Simulation summary

formula, symmetry, system, method, remark, result, measured
orthorhombic K2LiFeO3, "Cmme, no. 67", -, DFT-HSE06, -, calculated minimum vertical gap between the valence and conduction bands 4.50 eV, -
orthorhombic CdZn4Se4S, "Imm2, no. 44", -, r2SCAN+rVV10, -, cell volume per atom 22.9 Å³ per atom, -
tetragonal Ba3Sc2O6, "I4/mmm, no. 139", -, "diffusion Monte Carlo on cohesion (with LDA's fixed nodes, against r2SCAN)", -, ΔE_coh (DMC − DFT) -0.14 eV per atom, -
tetragonal Th3AlC3, "P4/mmm, no. 123", -, DFT-r2SCAN, -, elastic shear modulus 83 GPa; modulus of elasticity in tension 207 GPa, -
tetragonal LiFe2F6, "P42nm, no. 102", -, r2SCAN+U, -, ΔEf -2.74 eV per atom, -
Pt5Cu4, I4/mmm, -, DFT-r2SCAN, -, density ρ 16.44 g/cm³; E_compound − E_competing phases 56 meV per atom; cohesive energy of the solid 5.01 eV per atom; electronic DOS g(EF) 0.55 per eV per atom, -
hexagonal Sc2Mn3Cu9As7, "P-6, no. 174", -, DFT-r2SCAN, -, bulk elastic modulus 108 GPa, -
monoclinic CAsON2S2F5, "P21/c, no. 14", -, DFT-r2SCAN, -, density ρ 2.70 g/cm³; E_compound − E_competing phases 174 meV per atom; cohesive energy of the solid 3.94 eV per atom, -
MnB2, P6/mmm, -, DFT-PBEsol, -, cell volume per atom 7.4 Å³ per atom, volume = 7.93 Å³/atom (diffraction)
fluorite-type strontium difluoride, -, -, AFQMC on cohesion (with the RPA's size correction), -, E_coh (AFQMC) 5.37 eV per atom; fraction of the cohesive energy due to electron correlation 23.6 %, "cohesive energy = 368.3 kcal/mol, or 5.324 eV per atom"
La2Pd2O5, P42/m, carriers: holes, "HSE06 with spin-orbit coupling where it matters, averaged at 300 K, over all directions", -, average effective mass of holes with the HSE06 hybrid functional 6.22 m_0, -
tetragonal Ta5Mo11, "P4/mmm, no. 123", -, DFT-r2SCAN, -, bulk elastic modulus 255 GPa, -
Cd2Zn2Te3Se, C2, -, r2SCAN+rVV10, -, density ρ 5.73 g/cm³; E_compound − E_competing phases 23 meV per atom; cohesive energy of the solid 2.61 eV per atom, -
Ag3Ni3TeO8, C2/m, -, DFT-r2SCAN, the magnetic order is undecided, largest atomic magnetic moment 1.61 μ_B; magnetic polarization J 0.00 T; magnitude of the spin polarization at the Fermi level 0.00 %; min(E_non-FM) − EFM -3 meV per magnetic atom, -
Zn2GaCr3Se8, R-3m, "double counting: following, kelvin: 600", r2SCAN+DMFT at 600 K, -, "proportion of states on the magnetic ions at the poorer edge of the DMFT band gap, defined as 0 if the gap is absent or set by a broad band 40 %", -
rhombohedral Y3ScO6, "R-3, no. 148", -, DFT-r2SCAN, -, elastic shear modulus 68 GPa; modulus of elasticity in tension 179 GPa, -